First-principles data

Li4MgGeO4 (C2/m, #12) / PBEsol / theoretical smallest valence-to-conduction band gap at the same k-point 1.107 eV
In2GaSb3 (Imm2, #44) / r2SCAN (remark: doubtful: the gap is so narrow that the bands may be crossed or inverted) / theoretical smallest valence-to-conduction band gap at the same k-point 0.130 eV
defect chalcopyrite ZnGa2S4, +2% biaxial strain in the (001) plane / PBE / theoretical smallest valence-to-conduction band gap at the same k-point 2.264 eV
K3LiO2 (Pn-3m, #224), at 16 GPa / HSE06 / theoretical smallest valence-to-conduction band gap at the same k-point 3.780 eV
KLuS2 (R-3m, #166), +3% biaxial strain in the (10-10) plane / LDA / theoretical smallest valence-to-conduction band gap at the same k-point 2.754 eV
LaLuAl2O6 (I-42m, #121), -1.2% biaxial strain in the (100) plane / r2SCAN / theoretical smallest valence-to-conduction band gap at the same k-point 4.449 eV
CaMg2Sb2 (P-3m1, #164) / r²SCAN+SOC / theoretical smallest valence-to-conduction band gap at the same k-point 1.802 eV
chalcopyrite ZnSnSb2, +1.6% uniaxial strain along [001] / HSE06 / theoretical smallest valence-to-conduction band gap at the same k-point 0.379 eV [measured: unstrained ZnSnSb2 (chalcopyrite, I-42d): band gap = 0.4 eV]
GeSi5 (P3m1, #156), -1% biaxial strain in the (0001) plane / HSE06@PBE / theoretical smallest valence-to-conduction band gap at the same k-point 1.535 eV
SbNbO4 (Pna21), -1% biaxial strain in the (001) plane / r2SCAN / theoretical smallest valence-to-conduction band gap at the same k-point 2.985 eV [measured: unstrained SbNbO4 (Pna21): band gap = 3.1 eV (powder)]
Tl2ZnZrS4 (C2/m, #12), +3% biaxial strain in the (001) plane, other dimensions held / HSE06@PBE / theoretical smallest valence-to-conduction band gap at the same k-point 2.181 eV
Mo2S3Se (P3m1, #156), -0.5% uniaxial strain along [1-100] / HSE06@PBE / theoretical smallest valence-to-conduction band gap at the same k-point 1.977 eV
AlIn2N3 (Cmcm) / HSE06@PBE / theoretical smallest valence-to-conduction band gap at the same k-point 1.542 eV
SnSi2C3 (P3m1, #156) / PBE / theoretical smallest valence-to-conduction band gap at the same k-point 2.469 eV
W4S5Se3 (Pm, #6), -0.5% biaxial strain in the (001) plane / HSE06@PBE / theoretical smallest valence-to-conduction band gap at the same k-point 1.580 eV
Ge2Si3 (C2/m, #12), +2% biaxial strain in the (001) plane, other dimensions held / GFN1-xTB (tight binding) / theoretical smallest valence-to-conduction band gap at the same k-point 0.663 eV
MgCu2Se2 (P-4m2, #115), +1% uniaxial strain along [100], other dimensions held / HSEsol (remark: doubtful: the step to a band edge, which was taken from another method's bands, may not hold here) / theoretical smallest valence-to-conduction band gap at the same k-point 0.447 eV
cubic BaTiO3 (Pm-3m), +5.4% shear strain between [110] and [001] / GW (G0W0 from LDA) / theoretical smallest valence-to-conduction band gap at the same k-point 3.019 eV [measured: unstrained BaTiO3 (Pm-3m): band gap = 3.41 eV (thermal gap from high-temperature equilibrium conductivity (above 600 C), conductivity minimum vs PO2)]
Sc3AlN4 (C2/m) / HSE06 / theoretical smallest valence-to-conduction band gap at the same k-point 1.409 eV
edgarbaileyite (Hg6Si2O7), +2% biaxial strain in the (010) plane / PBE+D3(BJ) / theoretical smallest valence-to-conduction band gap at the same k-point 1.214 eV
rhombohedral AgBiSe2 (R-3m) / PBE / theoretical smallest valence-to-conduction band gap at the same k-point 0.853 eV
NaAgF2 (P4/mmm, #123) / GW (G0W0 from PBEsol) / theoretical smallest valence-to-conduction band gap at the same k-point 4.250 eV
CuAu-ordered Ga2AsP / RPBE / theoretical smallest valence-to-conduction band gap at the same k-point 0.667 eV [measured: GaP0.5As0.5 (alloy, F-43m): smallest direct gap = 2.04 eV (polycrystal, 1e+17 carriers per cm³, 300 K, electroreflectance)]
Zn4TeSe3 (P-43m, #215) / PBEsol / theoretical smallest valence-to-conduction band gap at the same k-point 0.994 eV
HfTiSi2O8 (Pmmm, #47), -1.5% biaxial strain in the (010) plane / GLLB-SC / theoretical smallest valence-to-conduction band gap at the same k-point 3.475 eV
cubic SrTiO3, at 1.5 GPa / PW91 / theoretical smallest valence-to-conduction band gap at the same k-point 2.216 eV [measured: SrTiO3 (cubic perovskite, Pm-3m) at ambient pressure: smallest direct gap = 3.75 eV (Γ-Γ)]
half-Heusler TiNiSn, +0.75% biaxial strain in the (001) plane / GW (G0W0 from PBE) / theoretical smallest valence-to-conduction band gap at the same k-point 1.547 eV
Cs2Se (P63/mmc, #194) / r2SCAN / theoretical smallest valence-to-conduction band gap at the same k-point 2.514 eV
HgZn2Te3 (P63mc, #186) / PBE / theoretical smallest valence-to-conduction band gap at the same k-point 0.344 eV
NaNbO3 (R3m, #160) / GW (G0W0 from LDA) / theoretical smallest valence-to-conduction band gap at the same k-point 5.017 eV [measured: NaNbO3 (Pbcm): smallest direct gap = 4.45 eV (295 K, spectroscopic ellipsometry)]
Bi4AsO4Br (C2/m, #12), -3% uniaxial strain along [100], other dimensions held / PBE (remark: doubtful: the gap is so narrow that the bands may be crossed or inverted) / theoretical smallest valence-to-conduction band gap at the same k-point 0.135 eV
GaBAs2 (P-6m2, #187), on the lattice of GaBP2 / rev-vdW-DF2 / theoretical smallest valence-to-conduction band gap at the same k-point 0.704 eV